First-principles data

Calculations on SrCaNF in No. 160 with HSE yield a calculated E$_g$ (direct) of 2.89 eV and a bandgap calculated with spin–orbit coupling (SOC) of 2.85 eV.
Calculations on Rb$_2$K$_2$RhO$_4$ in No. 12 with HSE yield a calculated E$_g$ (direct) of 2.58 eV.
Calculations on Y2TeO6 in P212121 with HSE yield a calculated E$_g$ (direct) of 5.30 eV, a bandgap calculated with spin–orbit coupling (SOC) of 5.26 eV and a calculated lowest direct energy gap with spin–orbit effects of 5.30 eV.
Calculations on Ba$_2$MgMo$_4$O$_{10}$(SeO$_3$)$_4$ in No. 1 with HSE yield a calculated E$_g$ (direct) of 2.22 eV.
With HSE, we obtain for CeNiCl$_6$ in No. 162 a calculated E$_g$ (direct) of 2.87 eV.
With HSE, we obtain for ordered Cs$_{1.5}$Rb$_{0.5}$NaAs in No. 156 a calculated E$_g$ (direct) of 0.91 eV and a bandgap calculated with spin–orbit coupling (SOC) of 0.85 eV.
Calculations on Rb$_3$BaMg$_2$Cl$_9$ in No. 164 with HSE yield a calculated E$_g$ (direct) of 6.01 eV and a bandgap calculated with spin–orbit coupling (SOC) of 5.93 eV.
Calculations on RbNaSnF$_6$ in No. 60 with HSE yield a calculated E$_g$ (direct) of 7.78 eV, a bandgap calculated with spin–orbit coupling (SOC) of 7.77 eV and a calculated lowest direct energy gap with spin–orbit effects of 7.77 eV.
Calculations on C$_5$H$_{14}$AsNO$_4$ in No. 4 with HSE yield a calculated E$_g$ (direct) of 6.64 eV and a bandgap calculated with spin–orbit coupling (SOC) of 6.64 eV.
Calculations on Ba6Hf5S16 in I4/mmm with HSE yield a calculated E$_g$ (direct) of 1.75 eV, a bandgap calculated with spin–orbit coupling (SOC) of 1.32 eV and a calculated lowest direct energy gap with spin–orbit effects of 1.64 eV.
Calculations on SrSi$_2$O$_5$ in No. 64 with HSE yield a calculated E$_g$ (direct) of 6.23 eV and a bandgap calculated with spin–orbit coupling (SOC) of 6.23 eV.
Calculations on ZnCo(HPO3)2·5H2O in P-1 with HSE yield a calculated E$_g$ (direct) of 5.06 eV.
Calculations on CsK$_2$PaF$_8$ in No. 119 with HSE yield a calculated E$_g$ (direct) of 6.69 eV, a bandgap calculated with spin–orbit coupling (SOC) of 6.47 eV and a calculated lowest direct energy gap with spin–orbit effects of 6.47 eV.
With HSE, we obtain for Ba$_2$BiFeS$_5$ in No. 62 a calculated E$_g$ (direct) of 2.25 eV and a bandgap calculated with spin–orbit coupling (SOC) of 2.10 eV. In the lab, Ba2BiFeS5 (Pnma) shows a band gap of 1.28 eV (orthorhombic Pnma, powder, UV-vis-NIR absorption).
Calculations on Pb$_2$TiGeO$_6$ in No. 99 with r²SCAN yield a calculated E$_g$ (direct) of 2.40 eV and a bandgap calculated with spin–orbit coupling (SOC) of 2.21 eV.
Calculations on NaBaUN3 in C2/c, monoclinic with HSE yield a calculated E$_g$ (direct) of 2.17 eV, a bandgap calculated with spin–orbit coupling (SOC) of 1.95 eV and a calculated lowest direct energy gap with spin–orbit effects of 2.06 eV.